Crystal  Symmetry  Case  Theory  Remark  Result  experiment
Ta2W4Mo  R-3m  Re substituting for W (next to 3 Mo, 4 Ta and 7 W), 1 in 16  r²SCAN-L  -  electronic DOS in a window of about ±0.4 eV centered on the Fermi energy 0.399 states/eV per atom  -
SrMg2Rh2  P4/mbm  neutral Sr vacancy, 30-atom cell, from the pure elements  r2SCAN  -  formation energy 1.07 eV  -
HfTiNi2Cu2Ga2  P-4m2  neutral Hf-on-Cu antisite, 32-atom cell  r2SCAN  -  maximum change in position of a host atom 0.141 Å  -
SrPd2Sb2  P4/nmm  -  r²SCAN+SOC  -  electronic DOS in a window of about ±0.2 eV centered on the Fermi energy 0.441 states/eV per atom  -
tetragonal SnTiO3  P4mm  -  PBEsol  -  computed E_gap 0.88 eV  SnTiO3 (R-3): band gap 1.82 eV (powder, diffuse reflectance)
rhombohedral AlAg4Mg3  No. 166  -  PBEsol  -  electronic DOS in a window of about ±0.4 eV centered on the Fermi energy 0.263 states/eV per atom  -
MgZn2S2Se  Imm2  -  BEEF-vdW  doubtful: it includes the strain energy of another functional's geometry  ΔH_f -1.01 eV/atom  -
CaTi2WO8  C2/m  -  PBEsol  without LO-TO splitting  highest optical phonon frequency at Γ 893 cm-1  -
Zr3AlC2 MAX phase  P63/mmc  S substituting for C, 1 in 12  PBEsol  -  electronic DOS in a window of about ±0.4 eV centered on the Fermi energy 0.318 states/eV per atom  -
YNi11Si  C2/m  neutral Ni vacancy (next to 8 Ni and 2 Si), 26-atom cell, from the pure elements  r²SCAN+rVV10  doubtful: it includes the strain energy of another functional's geometry  formation energy 1.44 eV  -
hexagonal cesium nickel tribromide  No. 194  neutral H_i defect, 30-atom supercell  LDA  -  total spin moment m_s of the cell 11 μB; largest atomic spin magnetic moment 1.323 μB  -
tetragonal NiPt2Fe  No. 119  (100)-oriented surface, t_film = 5.6 Å  r²SCAN+rVV10  -  total magnetic moment per atom 1.25 μ_B/atom  -
Ba3SrO4  Amm2  -  WC  doubtful: it includes the strain energy of another functional's geometry  mixing energy relative to BaO and SrO in the P42/mnm structure 8.717 meV/atom  -
orthorhombic Ga6PAs5  No. 25  -  GW (G₀W₀@HSE06)  -  computed max. energy gap near E_F 1.899 eV; computed E_LUMO − E_HOMO 1.899 eV  -
Co3Al  Fm-3m  (110) surface, 7.9 Å film  LDA  -  total magnetic moment per atom 0.91 μ_B/atom  -
YWO4  C2/c  neutral H interstitial, 24-atom cell, from the pure elements  PBEsol  -  formation energy 0.16 eV  -
CaCu2GeS4  I-42m  -  PBEsol  -  V/N 20.0 Å^3/atom  -
USOCl2  R3m  -  HSE06+D3(BJ)  -  V/N 23.2 Å^3/atom  -
AlB2-type MnB₂  -  Y atom occupying a Mn lattice site, substituted fraction x = 1/8  r2SCAN  -  a-axis length 3.042 Å; c lattice constant 3.219 Å; average bond length at the dopant site (12 nearest neighbors) 2.475 Å; change in average atomic volume 9.136 %  -
monoclinic InBa2Te4  No. 11  -  r²SCAN+SOC  doubtful  electronic DOS in a window of about ±0.4 eV centered on the Fermi energy 0.031 states/eV per atom  -
GdNiBi  F-43m  -  HSE06  -  computed E_LUMO − E_HOMO 0.193 eV; largest atomic spin magnetic moment 7.099 μB  -
tetragonal CaB2C2  No. 140  (100)-oriented surface, t_film = 5.3 Å  LDA  -  electron affinity (EA) 3.27 eV  -
Ta2Nb3C4  C2/m  -  GAM  -  electronic DOS in a window of about ±0.4 eV centered on the Fermi energy 0.333 states/eV per atom  -
tetragonal PtNiNb4  No. 99  -  LDA  -  electronic DOS in a window of about ±0.4 eV centered on the Fermi energy 0.889 states/eV per atom  -